Task: estimate the DFT-r2SCAN result for SbVO<sub>4</sub> (space group P2<sub>1</sub>/c) (remark: not the ground state).
Answer: formation enthalpy -2.1 eV atom⁻¹

Task: estimate the DFT-HSE06 result for a neutral O interstitial in ScHfPt intermetallic (space group Pnma) (24-atom simulation cell, with respect to the elemental phases) (remark: doubtful: it includes the strain energy of another functional's geometry).
Answer: defect formation energy -3.3 eV

Task: estimate the DFT-HSE06 result for the (10-11) facet of yttrium selenide Y<sub>2</sub>Se<sub>3</sub> (space group R-3c) (8.8 Å slab).
Answer: E<sub>vac</sub> − E<sub>VBM</sub> 7.0 eV

Task: estimate the LAK result for the potassium iodide KI (space group Fm-3m).
Answer: volume 44 A^3/atom
As measured, it has a volume of 44.09 Å³/atom (diffraction).

Q: What does HSE06+D3 give for a sheet of palladium tin selenide PdSnSe<sub>4</sub> (space group C2/m) (4 layers thick)?
A: The electron affinity χ is 4.9 eV.

Task: estimate the DFT-r2SCAN result for the (001) facet of TiAl intermetallic (space group I4<sub>1</sub>/amd) (13.1 Å slab).
Answer: density of electronic states g(E) within roughly 0.2 eV on either side of the Fermi level 0.692 states/eV per atom

Task: estimate the r2SCAN+rVV10 result for Mn replacing Pd in Cu3Au-type Pd<sub>3</sub>Sn (site fraction 1/24) (remark: doubtful: the moment doesn't fit the electron count, so bands are partly filled on this k-mesh).
Answer: net spin magnetization integrated over the cell 4.111 μB and maximum atom-resolved spin moment 4.218 μB

Task: estimate the DFT-PBEsol result for BeZn4Se3Te2 (space group Imm2).
Answer: reciprocal of the direction-averaged inverse hole effective mass 0.243 m0, Voigt–Reuss–Hill shear modulus 29.25 GPa, Young's modulus E in the Hill approximation 75.61 GPa, ν<sub>VRH</sub> 0.292 and polycrystalline P-wave velocity 4.286 km s⁻¹

Q: What does DFT-r2SCAN give for the (110) facet of CoPdNi<sub>2</sub> intermetallic (space group P4/mmm) (5.4 Å slab)?
A: The E<sub>surf</sub> is 2.1 J/m².

Q: What does WC give for scheelite-type LuPO<sub>4</sub>(001) (8.2 Å slab)?
A: The electron affinity χ is 2.1 eV.

Q: What does PET-OMat-S (machine-learned potential) give for Ti<sub>6</sub>Sn<sub>2</sub>Pt intermetallic (space group P-62m)?
A: The K<sub>0</sub> is 118 GPa.

Q: What does BEEF-vdW give for Ag<sub>3</sub>Zn<sub>3</sub>Al intermetallic (space group P6<sub>3</sub>/m)?
A: The computed E<sub>gap</sub> is 0.0 eV.